Simulation summary

double perovskite Sr2GdRuO6 | r2SCAN | bulk modulus: 146 GPa
Co2TiGe [Fm-3m] | r2SCAN | bulk modulus: 199 GPa
tetragonal Ru2BeGe [P4/mmm, #123] | r²SCAN+rVV10 | bulk modulus: 243 GPa
LaGaTe2 [P21/m] | r²SCAN+rVV10 | bulk modulus: 51 GPa
tetragonal KYC8O8 [P4/mcc, #124] | r2SCAN | bulk modulus: 49 GPa
kesterite Cu2ZnSiTe4 | r²SCAN+rVV10 | bulk modulus: 60 GPa
orthorhombic Sc3CoO [Cmcm, #63], NSP calculation | r2SCAN | bulk modulus: 120 GPa
trigonal Li2CeN2 [P-3m1, #164] | r2SCAN | bulk modulus: 118 GPa
tetragonal BaGdSb [P4/nmm, #129] | r2SCAN | bulk modulus: 37 GPa
C6O3N6 [P63/m] | r²SCAN+D4 | bulk modulus: 8 GPa
orthorhombic PuRhB4 [Pbam, #55] | r2SCAN | bulk modulus: 220 GPa
TiGeF6 [Fm-3m] | r2SCAN | bulk modulus: 66 GPa
monoclinic VTcOF5·4H2O [P2_1, #4] | r²SCAN+U+rVV10 | bulk modulus: 40 GPa
orthorhombic Sc5Al [Cmmm, #65] | r2SCAN | bulk modulus: 62 GPa
monoclinic MgFeGe2O6 [C2/c, #15] | r²SCAN+U | bulk modulus: 121 GPa
monoclinic SrCo2O4 [P2_1/m, #11] | r²SCAN+U | bulk modulus: 169 GPa
monoclinic Na2MgSiO4 [Pc, #7] | r2SCAN | bulk modulus: 80 GPa
tetragonal AuInI4 [I-4, #82] | r²SCAN+rVV10 | bulk modulus: 14 GPa
tetragonal NaZnP [P4/nmm, #129] | r2SCAN | bulk modulus: 49 GPa
orthorhombic FeAlSi2 [Cmce, #64] | r2SCAN | bulk modulus: 167 GPa
SrCaMgAs2 [Cmc21] | r²SCAN+rVV10 | bulk modulus: 45 GPa
monoclinic La3Nb8O24 [C2/m, #12] | r2SCAN | bulk modulus: 193 GPa
orthorhombic ScCoSn [Pnma, #62], NSP calculation | r2SCAN | bulk modulus: 106 GPa
trigonal CuScS2 [P3m1, #156] | r²SCAN+rVV10 | bulk modulus: 94 GPa
Ag3V4O12 [C2] | r²SCAN+U | bulk modulus: 54 GPa
rhombohedral Bi2CuFeO6 [R3, #146] | r²SCAN+U | bulk modulus: 120 GPa
orthorhombic Ba2MgP2 [Cmc2_1, #36] | r²SCAN+rVV10 | bulk modulus: 42 GPa
Ni2MnGa [I4/mmm] | r2SCAN | bulk modulus: 166 GPa; vs measured: Ni2MnGa (Fm-3m): bulk modulus = 133 GPa
perovskite CaIrO3 | r2SCAN | bulk modulus: 194 GPa; vs measured: bulk modulus = 198 GPa (single crystal, single-crystal compression to 8 GPa)
cubic NiSn2 [Fm-3m, #225] | r2SCAN | bulk modulus: 94 GPa
FeCo4Al3 [R-3m] | r2SCAN | bulk modulus: 188 GPa
tetragonal Co2MnSi [P4/mmm, #123] | r2SCAN | bulk modulus: 232 GPa